Computed values

[MACE-MPA-0 (machine-learned potential)] orthorhombic Si3GeSn2 in No. 44 (remark: without LO-TO splitting): highest Γ-point phonon frequency = 363 1/cm
[r2SCAN+D3(BJ)] monoclinic ordered Zr0.2Ti0.8N in No. 12, V_Ti^0 defect (site 1 of 2), pure-element reservoirs, 30-atom supercell: energy of formation = 3.1 eV
[HSE06@PBE] monoclinic Si2GeN4 in No. 11, (010) facet, 7.4-Å-thick slab: electron affinity = 4.4 eV
[HSE06@PBE] monoclinic ordered In0.25Ga0.75Se in No. 8, isolated sheet, layer number N = 1 (remark: doubtful): ionisation energy = 6.2 eV
[RPBE] alpha-quartz GeO2, (0001) facet, 5.8-Å-thick slab: calculated VBM–CBM gap = 1.8 eV; vs experiment: bulk GeO2 (hexagonal, quartz type, P3121): band gap = 6.6 eV
[HSE] monoclinic MgGeO3 in No. 12, (100) facet, 18.5-Å-thick slab: calculated VBM–CBM gap = 4.6 eV; vs experiment: bulk MgGeO3 (Pbca): optical gap = 5.68 eV (polycrystal, 295 K, diffuse reflectance)
[r²SCAN] monoclinic YScNb2O8 (yttrium scandium niobium oxide) in No. 3: E_form = -3.4 eV atom⁻¹
[GGA-PBEsol] trigonal Y2O2S, (11-20) facet, 7.5-Å-thick slab: calculated minimum direct band gap = 2.636 eV
[GGA-PBEsol] A7 Sb, (11-20) facet, 19.5-Å-thick slab: average nearest-neighbor distance = 2.866 angstrom, z_max − z_min of the slab's atomic positions = 16.95 angstrom, closest atom–atom distance = 2.814 angstrom
[vdW-DF-cx] zincblende Si0.5Ge0.5 in No. 216, (110) facet, film thickness: 9.8 Å, termination: H: ionisation energy = 4.5 eV
[r²SCAN] BiInSe3 (bismuth indium selenide), isolated sheet, at an in-plane biaxial strain of -0.8% (remark: doubtful): ionisation energy = 6.4 eV
[r²SCAN] monoclinic MgHfSi2O7 in No. 5, B_Si defect, 1 of 6 replaced (remark: doubtful: it includes the strain energy of another functional's geometry): energy of substitution = 4.3 eV
[HSE06@PBE] Ge3SSeTe in Cm, (010) surface, 4.0 Å film: calculated VBM–CBM gap = 1.5 eV
[GGA-PBEsol] monoclinic ZrTa4C5 (zirconium tantalum carbide) in No. 12, (100) facet, 4.6-Å-thick slab: DOS within ~0.2 eV of EF = 0.583 states/eV per atom
[MACE-MPA-0 (machine-learned potential)] rhombohedral LiGaAsI in No. 160: E_form = -0.7 eV atom⁻¹
[LDA] L10 NiFe in No. 123, (101) facet, 12.3-Å-thick slab: DOS within ~0.2 eV of EF = 0.859 states/eV per atom, near-EF spin polarization = -55.90 %, largest local magnetic moment (spin contribution) = 2.784 μ_B
[GGA-PBE] Pb3CdS4 in R-3m (remark: doubtful): conduction-band effective mass = 0.19 m0
[PET-MAD-S 1.6 (machine-learned potential)] orthorhombic ordered Ba0.5Sr0.5F2 in No. 31, (100) facet, 4.0-Å-thick slab: surface formation energy = 0.5 J m⁻²
[SevenNet-l3i5+D3(BJ) (machine-learned potential)] rhombohedral ordered K0.5Na0.5I in No. 166, K_Na^0 defect, pure-element reservoirs, 28-atom supercell: energy of formation = -0.4 eV
[r2SCAN+D3(BJ)-ATM] Nb2AsP in Imm2, (010) surface, 8.5 Å film: surface formation energy = 2.9 J m⁻²
[revPBE] orthorhombic BaF2, (001) facet, 16.0-Å-thick slab: ionisation energy = 6.6 eV
[GGA-PBE] trigonal ordered Si0.5Ge0.25Sn0.25 in No. 156, (11-20) facet, film thickness: 4.1 Å, termination: H: ionisation energy = 5.4 eV
[RPBE+D3] hexagonal GaN, (10-10) facet, 5.6-Å-thick slab (remark: doubtful: it includes the strain energy of another functional's geometry): surface formation energy = 1.6 J m⁻²
[HSE06@PBE] hexagonal Na3P in No. 194 (remark: doubtful: the k-mesh, or the interpolation on it, may be too coarse): calculated VBM–CBM gap = 1.1 eV
[SevenNet-l3i5 (machine-learned potential)] trigonal ordered Sn0.5Ge0.5 in No. 156, Si_Ge defect (next to 4 Ge), 1 of 12 replaced: energy of substitution = 0.2 eV
[GGA-PBE] TiSi in Cmmm, (100) surface, 10.8 Å film: electron work function = 3.8 eV
[HSE06@PBE] tetragonal Li4PH in No. 88, (001) facet, 9.0-Å-thick slab: ionisation energy = 3.8 eV
[WC] tetragonal PtAl intermetallic in No. 123, (110) facet, 13.7-Å-thick slab: calculated VBM–CBM gap = 0.0 eV; vs experiment: bulk PtAl (cubic chiral B20 (FeSi type), P213): band gap = 0 eV (metallic, no gap)
[PET-OMat-S (machine-learned potential)] orthorhombic MgScB4 (magnesium scandium boride) in No. 71: volume per atom = 10 Å3/atom
[GGA-PBE] trigonal HfSSe in No. 156, isolated sheet, N = 4 layers (remark: doubtful): electron affinity = 5.2 eV
[GGA-PBE] tetragonal Ge2Si in No. 119, (100) facet, film thickness: 4.0 Å, termination: H: electron affinity = 3.0 eV
[GGA-PBEsol] zinc-blende BP in F-43m: unit cell dimension a = 4.523 angstrom; vs experiment: a = 4.538 Å